DFT results

Q: What does DFT (PBEsol) give for AlRuMn in P4/nmm, #129?
A: The lowest optical-branch frequency at the BZ center (negative for an imaginary mode) is 142.0 1/cm.

Task: estimate the DFT (PBEsol) result for Pb3HgSe3Te in R3m.
Answer: lowest optical-branch frequency at the BZ center (negative for an imaginary mode) 38.80 1/cm

Q: What does PET-MAD-S 1.6 (machine-learned potential) give for cubic calcium tin oxide?
A: The lowest optical-branch frequency at the BZ center (negative for an imaginary mode) is -129.5 1/cm.

Task: estimate the HSE06 hybrid DFT result for monoclinic hafnium molybdate in C2/c, #15.
Answer: lowest optical-branch frequency at the BZ center (negative for an imaginary mode) 67.83 1/cm

Q: What does r2SCAN meta-GGA give for TlK₂PO₄ in Imm2, #44?
A: The lowest optical-branch frequency at the BZ center (negative for an imaginary mode) is 45.48 1/cm, the average ε_∞ is 3.023 and the orientationally averaged refractive index in the long-wavelength limit is 1.739.

Task: estimate the r2SCAN meta-GGA result for ordered In₂Se₂.₅S₀.₅ in Pm, #6.
Answer: lowest optical-branch frequency at the BZ center (negative for an imaginary mode) 27.30 1/cm

Q: What does PET-OMat-S (machine-learned potential) give for GaPdRuZr in I4̄m2, #119?
A: The lowest optical-branch frequency at the BZ center (negative for an imaginary mode) is 127.5 1/cm.

Q: What does MACE-MPA-0 (machine-learned potential) give for CuTi₂As₄ in P4̄m2, #115?
A: The lowest optical-branch frequency at the BZ center (negative for an imaginary mode) is 86.79 1/cm.

Q: What does HSEsol give for MnTi₃Ta₂ in R3̄m, #166?
A: The lowest optical-branch frequency at the BZ center (negative for an imaginary mode) is 135.3 1/cm.

Q: What does rVV10 give for SnTeH₂ in R3̄m, #166?
A: The lowest optical-branch frequency at the BZ center (negative for an imaginary mode) is -391.7 1/cm.

Task: estimate the CHGNet 0.3.0 (machine-learned potential) result for L12 Mn3Ge in Pm-3m (+1.2% uniaxial strain along [001]).
Answer: lowest optical-branch frequency at the BZ center (negative for an imaginary mode) -85.74 1/cm

Task: estimate the DFT (PBEsol) result for ordered Ga₀.₄Al₀.₆As in R3m, #160.
Answer: lowest optical-branch frequency at the BZ center (negative for an imaginary mode) 46.57 1/cm

Q: What does DFT (PBEsol) give for ordered Ge₀.₁₂₅Si₀.₈₇₅C in R3m, #160?
A: The lowest optical-branch frequency at the BZ center (negative for an imaginary mode) is 97.03 1/cm, the average κ_L at 300 K is 217.2 W m-1 K-1, the basal-plane (⊥ c) lattice thermal conductivity at T = 300 K is 272.2 W m-1 K-1, the lattice thermal conductivity parallel to c (300 K) is 107.1 W m-1 K-1 and the average lattice thermal conductivity of the isotopically pure crystal at 300 K is 270.5 W m-1 K-1.

Task: estimate the HISS result for Zn₅Hf in Cmmm, #65.
Answer: lowest optical-branch frequency at the BZ center (negative for an imaginary mode) 93.71 1/cm

Q: What does rVV10 give for PtS₂Cl₆ in P1̄, #2 (at 6 GPa)?
A: The lowest optical-branch frequency at the BZ center (negative for an imaginary mode) is 70.44 1/cm.

Task: estimate the DFT (PBEsol) result for GeSSe in Cc, #9.
Answer: lowest optical-branch frequency at the BZ center (negative for an imaginary mode) 58.93 1/cm, average ε_∞ 7.073, average κ_L at 300 K 3.093 W m-1 K-1, average lattice thermal conductivity of the isotopically pure crystal at 300 K 3.171 W m-1 K-1 and orientationally averaged refractive index in the long-wavelength limit 2.659

Q: What does HSEsol give for Ru₂YP₂ in I4/mmm, #139?
A: The lowest optical-branch frequency at the BZ center (negative for an imaginary mode) is 101.5 1/cm.

Q: What does r2SCAN meta-GGA give for Ba₆S₅Te in C2/m, #12 ([001], [010] shear strain component = +2.25%)?
A: The lowest optical-branch frequency at the BZ center (negative for an imaginary mode) is 61.42 1/cm, the average ε_∞ is 4.576 and the orientationally averaged refractive index in the long-wavelength limit is 2.139.

Q: What does PET-MAD-S 1.6 (machine-learned potential) give for HgCs₂FBr₃ in Immm, #71?
A: The lowest optical-branch frequency at the BZ center (negative for an imaginary mode) is -30.57 1/cm.

Q: What does EAM (force field) give for Au₂Cu₂Mo in P3̄m1, #164 (lattice parameters set to MoPd₂Au₂ values)?
A: The lowest optical-branch frequency at the BZ center (negative for an imaginary mode) is 30.61 1/cm.

Q: What does r2SCAN meta-GGA give for Cu2Co2PtNi in P4/mmm (+1% biaxial strain in the (001) plane)?
A: The lowest optical-branch frequency at the BZ center (negative for an imaginary mode) is 79.53 1/cm.

Task: estimate the r2SCAN meta-GGA result for KLi4NBr2 in R-3m.
Answer: lowest optical-branch frequency at the BZ center (negative for an imaginary mode) 69.34 1/cm, average ε_∞ 3.533 and orientationally averaged refractive index in the long-wavelength limit 1.880

Task: estimate the CHGNet 0.3.0 (machine-learned potential) result for InCoMn₂ in F4̄3m, #216 ((111) biaxial strain, ε = -1%) (remark: not the ground state).
Answer: lowest optical-branch frequency at the BZ center (negative for an imaginary mode) 124.8 1/cm

Task: estimate the SevenNet-0 (machine-learned potential) result for InCu₅ in P6̄2m, #189.
Answer: lowest optical-branch frequency at the BZ center (negative for an imaginary mode) 89.59 1/cm

Task: estimate the DFT (PBEsol) result for WTiVSi₆ in P2, #3.
Answer: lowest optical-branch frequency at the BZ center (negative for an imaginary mode) 142.6 1/cm, electron-phonon coupling strength λ 0.374 and electronic mean free path at T = 300 K 6.614 nm

Q: What does MACE-MPA-0 (machine-learned potential) give for Zn₂CdBe₂S₅ in R3m, #160 ((112̄0) biaxial strain, ε = +3%)?
A: The lowest optical-branch frequency at the BZ center (negative for an imaginary mode) is 42.89 1/cm.

Q: What does PET-MAD-S 1.6 (machine-learned potential) give for Cu4Zr2Se3S3 in Cm?
A: The lowest optical-branch frequency at the BZ center (negative for an imaginary mode) is -28.80 1/cm.

Task: estimate the DFT (PBEsol) result for ZnBeS₂ in Pmc2₁, #26.
Answer: lowest optical-branch frequency at the BZ center (negative for an imaginary mode) 79.48 1/cm, average ε_∞ 5.755, average κ_L at 300 K 24.07 W m-1 K-1, average lattice thermal conductivity of the isotopically pure crystal at 300 K 25.81 W m-1 K-1 and orientationally averaged refractive index in the long-wavelength limit 2.399

Q: What does DFT (PBEsol) give for PdNi3Ge2 in P4mm?
A: The lowest optical-branch frequency at the BZ center (negative for an imaginary mode) is 93.34 1/cm, the basal-plane resistivity due to electron-phonon scattering at 300 K is 15.16 μΩ-cm, the phonon-limited resistivity along the c axis at 300 K is 18.92 μΩ-cm, the electron-phonon coupling strength λ is 0.145 and the electronic mean free path at T = 300 K is 18.60 nm.

When unstrained ZnAl2O4 (Fd-3m) is measured, the refractive index is 1.805 (at 589 nm).
Q: What does r2SCAN meta-GGA give for gahnite (zinc aluminate) ((110) biaxial strain, ε = -3%)?
A: The lowest optical-branch frequency at the BZ center (negative for an imaginary mode) is 195.5 1/cm, the average ε_∞ is 3.199 and the orientationally averaged refractive index in the long-wavelength limit is 1.789.

Q: What does HSE06 hybrid DFT give for IrNiCu in I4mm (at 5 GPa)?
A: The lowest optical-branch frequency at the BZ center (negative for an imaginary mode) is 138.3 1/cm.

Q: What does HSE06 hybrid DFT give for BaRaSe₂ in R3̄m, #166?
A: The lowest optical-branch frequency at the BZ center (negative for an imaginary mode) is 61.04 1/cm.